Calculated properties

Within r²SCAN+rVV10, AsSeI (P3m1) is found to have a volume per atom of 28.6 Å³/atom. Measurements on AsSeI (P21/c) find a volume of 30.09 Å³/atom (diffraction).
Li2TeCl6 (Pnnm) was studied in r²SCAN+rVV10, where its volume per atom equals 22.5 Å³/atom.
Within DFT-LDA, bismuth palladium telluride (BiPdTe) (P-3m1) is found to have a ρ_calc of 10.04 g cm⁻³ and a DOS at E_F of 0.43 per eV per atom. In experiments on BiPdTe (michenerite, P213), the density is 10 g/cm³.
Within Boltzmann equation in PET-MAD, on a structure that the potential relaxed and DFT didn't, KP (P212121) (temperature: 300) is found to have a proportion of lattice thermal conductivity due to interband phonon tunnelling at room temperature (Boltzmann transport, machine-learned interatomic potential) of 18 %, a fraction of the scattering of heat-carrying phonons arising from four-phonon (4ph) processes at room temperature in a Boltzmann transport calculation with a machine learning interatomic potential (MLIP) of 9 % and a MFP below which phonons contribute 50% of κ_lat at room temperature (ML potential, BTE) of 7.4 nm.